Calculated properties

| Crystal | Symmetry | System | Method | Remark | Calculated E_g [eV] | measured |
|---|---|---|---|---|---|---|
| 2H-GaAs | - | - | HSE06@PBE | - | 1.26 | GaAs (ZnS type, F-43m): band gap = 1.35 eV (298 K) |
| orthorhombic AlB₃N₄ | Imm2, no. 44 | - | vdW-DF | - | 3.20 | - |
| monoclinic CoHg₂MgO₄ | Cm, no. 8 | on the lattice of MgCd2CoO4 | optB88-vdW | - | 0.00 | - |
| hexagonal Si₄C₃Ge | P6₃mc, no. 186 | -4.5% uniaxial strain along [0001] | DFT (PBEsol) | - | 0.00 | - |
| monoclinic Au₂AsPO₈ | C2, no. 5 | +0.5% biaxial strain in the (001) plane | HSE06@PBE | - | 3.49 | - |
| monoclinic GeSi₄ | C2/m, no. 12 | +3% uniaxial strain along [010] | HSE06@PBE | - | 0.83 | Si0.8Ge0.2 (alloy, amorphous): optical gap = 1.62 eV (film, hydrogenated (a-Si1-xGex:H), glow discharge) |
| hexagonal HfS₂ | P6₃mc, no. 186 | - | DFT (PBE) | - | 1.08 | HfS2 (1T octahedral layered, P-3m1): band gap = 1.96 eV |
| orthorhombic Pb₂MgS₂Se | Imm2, no. 44 | -4.5% biaxial strain in the (001) plane, other dimensions held | DFT (PBEsol) | doubtful: the gap is so narrow that the bands may be crossed or inverted | 0.09 | - |
| monoclinic NaBS₂ | P2₁/c, no. 14 | +2.25% biaxial strain in the (001) plane | HSE06@PBE | - | 3.23 | - |
| orthorhombic Hf₂GeSiO₈ | Cmm2, no. 35 | - | DFT (PBE) | - | 2.61 | - |
| monoclinic Ti₃ZrSi₃Ge | Pm, no. 6 | +2.4% biaxial strain in the (001) plane | r2SCAN meta-GGA | - | 0.00 | - |
| alpha-TeVO₄ | - | +4.5% uniaxial strain along [100] | DFT (PBE) | - | 0.40 | - |